Computed values

Q: What does LDA give for rhombohedral ordered SnS₁.₇₅Se₀.₂₅ (R3m) (-1.6% (101̄0) biaxial strain)?
A: The length of lattice vector c is 17.44 Å, the density ρ is 4.817 g/cc, the average distance from each atom to its closest neighbor is 2.554 Å, the shortest S nearest-neighbour distance is 2.538 Å, the longest S–X distance (X = first-shell neighbor) is 2.575 Å and the strain along the (101̄0) plane normal is 0.989 %.

Q: What does PBE give for rhombohedral BiCd₂Cl (R3m) (remark: doubtful)?
A: The length of lattice vector c is 21.24 Å.

Q: What does PBEsol give for trigonal Cd₃S₂Se (P3m1) (-2% (101̄0) biaxial strain)?
A: The length of lattice vector c is 20.02 Å, the density ρ is 5.264 g/cc, the average distance from each atom to its closest neighbor is 2.522 Å, the shortest S nearest-neighbour distance is 2.503 Å, the longest S–X distance (X = first-shell neighbor) is 2.529 Å and the strain along the (101̄0) plane normal is 2.296 %.

Q: What does rVV10 give for rhombohedral Hf₂Si₄C₅ (R3̄m) (remark: doubtful)?
A: The length of lattice vector c is 46.27 Å.

Q: What does PBE give for KMgAs (P4/nmm) (-3% biaxial strain in the (100) plane)?
A: The length of lattice vector c is 7.632 Å, the density ρ is 2.927 g/cc, the average distance from each atom to its closest neighbor is 2.919 Å, the shortest K nearest-neighbour distance is 3.398 Å, the longest K–X distance (X = first-shell neighbor) is 3.594 Å and the strain along the (100) plane normal is 1.197 %.
In experiments on unstrained KMgAs (P4/nmm), a = 4.546, c = 7.716 Å.

Task: estimate the PBE result for tetragonal MnRbTe₂ (I4̄m2) (+1% (100) biaxial strain).
Answer: length of lattice vector c 14.95 Å, density ρ 4.600 g/cc, average distance from each atom to its closest neighbor 2.935 Å, shortest Te nearest-neighbour distance 2.640 Å, longest Te–X distance (X = first-shell neighbor) 2.645 Å and strain along the (100) plane normal -0.808 %
When unstrained MnRbTe2 (I-4m2) is measured, a = 4.539, c = 15.055 Å (single crystal, single-crystal X-ray diffraction).

Task: estimate the r2SCAN result for tetragonal CdSnS₂ (P4/mmm) (ε_[100] = +3%, uniaxial).
Answer: length of lattice vector c 5.601 Å, density ρ 5.452 g/cc, average distance from each atom to its closest neighbor 2.801 Å, shortest Sn nearest-neighbour distance 2.801 Å, longest Sn–X distance (X = first-shell neighbor) 2.835 Å and mean lateral strain ε_lat -0.991 %

Q: What does PBEsol give for MgCaO2 (R-3m) (+1% biaxial strain in the (11-20) plane)?
A: The length of lattice vector c is 15.78 Å, the density ρ is 3.452 g/cc, the average distance from each atom to its closest neighbor is 2.222 Å, the shortest O nearest-neighbour distance is 2.184 Å, the longest O–X distance (X = first-shell neighbor) is 2.341 Å and the strain along the (112̄0) plane normal is -0.600 %.

Q: What does PBE+D3(BJ) give for tetragonal ordered Zn₀.₅Hg₀.₅I₂ (P4̄m2) (ε_[100] = -0.8%, uniaxial)?
A: The length of lattice vector c is 12.59 Å, the density ρ is 5.692 g/cc, the average distance from each atom to its closest neighbor is 2.733 Å, the shortest I nearest-neighbour distance is 2.642 Å, the longest I–X distance (X = first-shell neighbor) is 2.822 Å and the mean lateral strain ε_lat is 0.227 %.

Q: What does PBE give for tetragonal WSe₃ (P4/nmm) (remark: doubtful)?
A: The length of lattice vector c is 6.636 Å.

Q: What does PBEsol give for La3In4Cl (I4/mcm) (-1.5% biaxial strain in the (100) plane)?
A: The length of lattice vector c is 11.47 Å, the density ρ is 7.146 g/cc, the average distance from each atom to its closest neighbor is 2.938 Å, the shortest Cl nearest-neighbour distance is 2.867 Å, the longest Cl–X distance (X = first-shell neighbor) is 3.282 Å and the strain along the (100) plane normal is 0.855 %.

Task: estimate the PBEsol result for tetragonal Bi₄Au₂YLa (P4mm) (ε_[100] = -1%, uniaxial).
Answer: length of lattice vector c 9.723 Å, density ρ 11.62 g/cc, average distance from each atom to its closest neighbor 3.100 Å, shortest Bi nearest-neighbour distance 2.939 Å, longest Bi–X distance (X = first-shell neighbor) 3.902 Å and mean lateral strain ε_lat 0.377 %